DFT results

With r2SCAN+rVV10, we obtain for BaPt2Ag2Au (Cccm, orthorhombic) a calculated E_gap of 0.00 eV.
With hybrid DFT (HSE06), we obtain for LiHg2InS4 (I-4) a calculated E_gap of 1.88 eV.
With DFT (PBEsol), we obtain for Cs2BiSbTe4 (Pm, monoclinic) (2/2 superlattice) a calculated E_gap of 0.73 eV.
Calculations on an ultrathin sheet of Po2Bi2S (bilayer, parallel stacking, Po over Bi) with PBEsol+D3 yield a calculated E_gap of 0.36 eV.
Calculations on CoIrAl2 (P4/mmm) (3 + 3 superlattice) with DFT (PBEsol) yield a calculated E_gap of 0.00 eV.
Calculations on gallium orthovanadate (GaVO4) (I-4, tetragonal) with hybrid DFT (HSE06) yield a calculated E_gap of 5.30 eV.
With HSEsol, we obtain for Ba4PbP (P4/mmm) a calculated E_gap of 0.00 eV.
With ωB97X, we obtain for ZrTiSi2O8 (Pmma, orthorhombic) (2/2 superlattice) a calculated E_gap of 9.38 eV.
With MS2, we obtain for Ni4GeSi (P4/mmm, tetragonal) a calculated E_gap of 0.00 eV.
When ScNbO4 (P2/c) is measured, the optical gap is 4.8 eV (from a fit with excitons, not a Tauc plot, at room temperature, by diffuse reflectance, on a powder). Calculations on scandium orthoniobate (ScNbO4) (P21212, orthorhombic) with hybrid DFT (HSE06) yield a calculated E_gap of 4.14 eV.
Calculations on KInSb (C2/m, monoclinic) with sX-LDA yield a calculated E_gap of 0.25 eV.
Calculations on Ta3W3Au2 (R32) (1 + 1 superlattice) with SCAN yield a calculated E_gap of 0.00 eV.
Calculations on Sr4SeSTe2 (Pmm2, orthorhombic) with MS1 yield a calculated E_gap of 2.21 eV.
As measured, WSe2 (P63/mmc) has a band gap of 1.16 eV (single crystal, indirect, photocurrent spectroscopy). Calculations on tungsten(IV) selenide (WSe2) (R-3m, rhombohedral) with vdW-DF-cx yield a calculated E_gap of 0.00 eV.
With DFT (PBEsol), we obtain for ZrNi2SiGe (I4mm, tetragonal) (3/3 superlattice) a calculated E_gap of 0.00 eV.
With r2SCAN+D3(BJ)-ATM, we obtain for CsRbH2Te2 (Pm) (1 + 1 superlattice) a calculated E_gap of 2.87 eV.
With DD-r2SCANH, we obtain for Rb2MnBr2Cl2 (Cmm2) (2 + 2 superlattice) (remark: not the ground state) a calculated E_gap of 5.66 eV.
Calculations on wolframite-type manganese(II) molybdate (P2/c, monoclinic) with hybrid DFT (HSE06) yield a calculated E_gap of 1.68 eV.
With hybrid DFT (HSE06), we obtain for Pb2Cd2S3Se (R3m, rhombohedral) a calculated E_gap of 1.36 eV.
Calculations on CsRbZn2P2 (P-3m1) with r2SCAN+D3(BJ) yield a calculated E_gap of 0.83 eV.
Calculations on Sc2SeSF2 (Pmm2) (3 + 3 superlattice) with HISS+SOC yield a calculated E_gap of 1.65 eV.
Calculations on Mg4NiPdAl2 (P-6m2, hexagonal) (1/1 superlattice) with DFT (LDA) yield a calculated E_gap of 0.00 eV.
With DFT (r2SCAN), we obtain for Ti3Ge (Pm-3n, cubic) a calculated E_gap of 0.00 eV.
Calculations on Pd2NiPtSi2 (P21/m, monoclinic) (2/2 superlattice) with r2SCAN+rVV10 yield a calculated E_gap of 0.00 eV.